PBEsol predicts that Au2S (Pn-3m, #224) (1 GPa) has a V/N of 23.6 Å^3/atom. As measured, Au2S (Pn-3m) at ambient pressure has a volume of 21.09 Å³/atom (diffraction).
TPSS gives ZrAuCu4 (F-43m) an electronic DOS in a window of about ±0.2 eV centered on the Fermi energy of 0.546 states/eV per atom.
WC predicts that LiGaSeS (I2_12_12_1, #24) has a V/N of 21.6 Å^3/atom.
r2SCAN gives BaCuSn (P-6m2, #187) a lowest q = 0 optical phonon frequency ν_opt (minus sign if imaginary) of 65.09 cm-1.
LDA predicts that Ge4SeTe3 (Cmmm, #65) has a bulk modulus of 60 GPa.
GLLB-SC predicts that NbFeSb (F-43m, #216) (biaxial ε_∥ = -1%, (001) plane) has a calculated direct band gap of 1.974 eV.
r2SCAN gives MnPt (P4/mmm, #123) a V/N of 14.8 Å^3/atom. Experiment gives MnPt (P4/mmm) a volume of 13.79 Å³/atom (diffraction).
r2SCAN gives Tl2SnPbSe3 (Cm) a calculated direct band gap of 0.855 eV.
r2SCAN predicts that Cs2TaNbO6 (Amm2, #38) (remark: doubtful: it includes the strain energy of another functional's geometry) has a heat of formation of -2.66 eV/atom.
PBEsol gives TaTiMo10 (C2/m, #12) a heat of formation of -0.11 eV/atom.
LDA predicts that YZrAl4 (F-43m, #216) has a V/N of 17.9 Å^3/atom.
BEEF-vdW gives Ti3Si4C7 (R3m, #160) a V/N of 11.6 Å^3/atom.
AM05 predicts that MgRh2Si (Fm-3m) has an electronic DOS in a window of about ±0.2 eV centered on the Fermi energy of 0.346 states/eV per atom and a mean carrier speed at the Fermi energy of 4.433 10⁵ m/s.
HSE06 gives AuAg2Sn (C2/m, #12) a calculated energy gap of 0.00 eV.
HSE06 gives HfP2 (P4/nmm, #129) an electronic DOS in a window of about ±0.2 eV centered on the Fermi energy of 0.291 states/eV per atom.
r2SCAN gives InAl5P3Sb3 (P3m1) a lowest q = 0 optical phonon frequency ν_opt (minus sign if imaginary) of 30.84 cm-1.
r2SCAN gives CuSc3As2Te2 (P-4m2, #115) a harmonic average of the effective mass of holes over crystal directions of 0.898 m0.
r2SCAN predicts that tiemannite (HgSe) (-1.5% [111] uniaxial strain) has a calculated energy gap of 0.00 eV. Experimentally, unstrained HgSe (F-43m) has a band gap of 0.0 eV (zero-gap material).
r2SCAN predicts that MgCd2ZnSO3 (Pm, #6) has a V/N of 15.7 Å^3/atom.
r2SCAN+SOC predicts that LiCuC2 (P4/mmm, #123) has a V/N of 13.7 Å^3/atom.
PBEsol gives LaCo2Ag (P4/mmm, #123) a heat of formation of 0.30 eV/atom.
r2SCAN predicts that Na2SnTeO6 (R3) (+2% uniaxial strain along [0001], other dimensions held) has a static dielectric constant of 7.6.
r2SCAN+D3(BJ) predicts that BeZn2STeSe (C2, #5) has a calculated energy gap of 2.15 eV.
PET-OMat-S+D3(BJ) (machine-learned potential) gives LiCuHfBr6 (R3, #146) (under +1.5% shear between [1-100] and [0001]) a lowest q = 0 optical phonon frequency ν_opt (minus sign if imaginary) of 47.28 cm-1.
PBEsol gives SrAuAs (P6_3/mmc, #194) (remark: without LO-TO splitting) an ω_max(Γ) of 168 cm-1.
r2SCAN+rVV10+SOC gives Mo2CSi (Imm2, #44) a V/N of 11.9 Å^3/atom.
r2SCAN gives orthorhombic KCN (Pmmn, #59) a heat of formation of -0.43 eV/atom. As measured, KCN (Fm-3m) has a formation enthalpy of -113 kJ/mol (298 K).
PBEsol predicts that Ni3S (Cmcm, #63) (biaxial ε_∥ = +1.5%, (001) plane) has a calculated energy gap of 0.00 eV.
HSE06 predicts that LaHfNbO6 (P-31c, #163) (biaxial ε_∥ = -0.5%, (0001) plane) has a calculated direct band gap of 5.431 eV.
r2SCAN+D3(BJ)-ATM predicts that BaMgCu2V2O8 (P-3, #147) has a calculated direct band gap of 1.962 eV.
r2SCAN gives Sr2PtPd3 (R-3m) (+0.8% biaxial strain in the (10-10) plane) a lattice constant c of 13.66 Å, a crystal density of 9.411 g/cm3, a mean nearest-neighbour distance of 2.922 Å, a minimum first-shell coordination distance d_min of Sr of 3.225 Å, a maximum distance from Sr to its first-shell neighbors of 3.432 Å and a lattice strain perpendicular to the (10-10) planes of -0.743 %.
vdW-DF3-opt1 gives SrCa2SSe2 (Immm, #71) a harmonic average of the effective mass of holes over crystal directions of 0.452 m0, an arithmetic mean of the Voigt and Reuss shear moduli of 35.33 GPa, a VRH Young's modulus of 86.91 GPa, a Poisson's ratio from the Hill-averaged bulk and shear moduli of 0.230 and a polycrystalline longitudinal sound velocity of 5.119 km/s.